Simulation summary

Task: estimate the GGA-PBEsol result for half-Heusler TiNiSn.
Answer: lattice constant a 5.870 Å, density 7.399 g/cm³ and mean distance to the nearest neighbour 2.542 Å
Experiment gives TiNiSn (F-43m) a = 5.927 Å (MgAgAs type (half-Heusler)) and a density of 7.14 g/cm³ (AgAsMg type, powder, X-ray density).

Q: What does r2SCAN+rVV10 give for SiSb₂Te₄ (R-3m, No. 166) (remark: without LO-TO splitting)?
A: The top optical phonon is 231 cm⁻¹.

Task: estimate the GGA-PBEsol result for ScInN2 (Pmma).
Answer: computed band gap 1.0 eV

Task: estimate the r2SCAN+D3(BJ) result for Sb₂S₂Se (R-3m, No. 166) (-1.5% biaxial strain in the (0001) plane).
Answer: computed smallest direct gap 0.692 eV
Experimentally, Sb2S2Se (alloy, Pnma) has a band gap of 1.42 eV (film, optical transmission).

Q: What does r²SCAN give for GaInAsSb (P3m1, No. 156)?
A: The volume is 29 Å³ per atom.

Task: estimate the PET-OMat-S (machine-learned potential) result for Zr₂Ru₃Si (R-3m, No. 166).
Answer: shear modulus (Hill average) 45.92 GPa, Young's modulus (Hill average) 127.2 GPa, elastic constant C11 253.1 GPa, elastic constant C12 134.4 GPa, elastic constant C13 151.0 GPa and elastic constant C33 286.0 GPa

Task: estimate the DFT-LDA result for InSbV2O8 (P2).
Answer: volume 17 Å³ per atom

Task: estimate the r²SCAN result for Na₂TlInBr₄ (P2/m, No. 10) (+3% uniaxial strain along [100]).
Answer: energy relative to the unstrained cell 1.407 meV/atom and uniaxial stress, positive in tension 0.485 GPa

Q: What does PBEsol+D3 give for chalcopyrite ZnSnSb₂ (+1.5% biaxial strain in the (110) plane)?
A: The lowest optical phonon at the zone centre (negative if imaginary) is 40.99 cm⁻¹.

Q: What does r2SCANh give for BiSbOS₂ (P4/nmm, No. 129)?
A: The computed smallest direct gap is 0.686 eV.

Task: estimate the rev-vdW-DF2 result for Ti₂Ta₄CN₅ (P3m1, No. 156) (remark: doubtful: it includes the strain energy of another functional's geometry).
Answer: energy of formation -1.2 eV per atom

Q: What does rMS-RPBEl give for Ti2NbGa (Fm-3m)?
A: The volume is 16 Å³ per atom.

Q: What does DFT-LDA give for MgGaN (P4/nmm)?
A: The volume is 12 Å³ per atom.

Q: What does RPA@r2SCAN give for CaGeTe₂ (P4/mmm, No. 123)?
A: The energy of formation is -0.9 eV per atom.

Task: estimate the optB88-vdW result for Ba₂SrO₃ (P-3m1, No. 164).
Answer: volume 20 Å³ per atom

Task: estimate the r²SCAN result for Pd₂P (Fm-3m, No. 225).
Answer: volume 15 Å³ per atom

Task: estimate the r2SCAN+D3(BJ) result for CsNaIn₂O₂ (Cm, No. 8) (remark: doubtful: it includes the strain energy of another functional's geometry).
Answer: energy of formation -1.2 eV per atom

Task: estimate the r²SCAN result for Rh₄Fe (I4/m, No. 87) (remark: not the ground state).
Answer: density 11.46 g/cm³, mean distance to the nearest neighbour 2.652 Å, lattice constant a 5.968 Å, lattice constant c 3.805 Å and mean distance from the Fe site to its 12 nearest neighbours 2.675 Å

Task: estimate the SCAN result for Ba3SrTaNbSe9 (P3m1).
Answer: hole mass (harmonic mean over directions) 0.629 m_e

Task: estimate the GGA-PBEsol result for MgZn₅S₄Se₂ (P3m1, No. 156) (-2% biaxial strain in the (0001) plane) (remark: without LO-TO splitting).
Answer: top optical phonon 397 cm⁻¹

Q: What does HSE give for ZrTi₃N₂S₂ (P3m1, No. 156)?
A: The volume is 13 Å³ per atom.

Q: What does vdW-DF3-opt1 give for In₃Sc₂Os (P4/mmm, No. 123)?
A: The density of states within about 0.2 eV of the Fermi level is 0.514 states/eV per atom.

Task: estimate the r²SCAN result for VW₂N₃ (Cm, No. 8).
Answer: energy of formation -0.6 eV per atom

Task: estimate the MACE-MPA-0 (machine-learned potential) result for Ti₃Se (Cmcm, No. 63) (remark: without LO-TO splitting).
Answer: top optical phonon 232 cm⁻¹

Q: What does PET-OMat-S (machine-learned potential) give for Sc₄Sb₂AsTe (Cmmm, No. 65) (on the lattice of Sc4Bi2AsTe)?
A: The lowest optical phonon at the zone centre (negative if imaginary) is 70.46 cm⁻¹.

Task: estimate the r²SCAN result for Ba₂AuInO₄ (P4/mmm, No. 123).
Answer: computed smallest direct gap 2.272 eV

Task: estimate the HISS result for Nb4B2SnSb (P-6m2) (on the lattice of Nb4B2SnAs).
Answer: computed band gap 0.0 eV

Q: What does r²SCAN give for Sc₄AlN₅ (I4/m, No. 87) (remark: without LO-TO splitting)?
A: The top optical phonon is 609 cm⁻¹.

Task: estimate the r2SCAN+rVV10 result for Mn₄GaAl (Cmmm, No. 65) (-2.4% biaxial strain in the (001) plane).
Answer: computed band gap 0.0 eV

Q: What does PBEsol+D3 give for BiPTe₂I₂ (Pm, No. 6)?
A: The volume is 33 Å³ per atom.

Q: What does r2SCAN+rVV10 give for Au₂Bi₂O₂SSe (P4mm, No. 99)?
A: The computed band gap is 0.3 eV.

Task: estimate the GGA-PBEsol result for Sr₃GaO (Pm-3m, No. 221).
Answer: lowest optical phonon at the zone centre (negative if imaginary) 72.70 cm⁻¹